With PBE+D3(BJ), we obtain for 1T-SnSe2 in P-3m1, #164 (remark: doubtful) a lattice constant c of 5.963 Å. Experiment gives it c = 6.14 Å (powder, X-ray diffraction).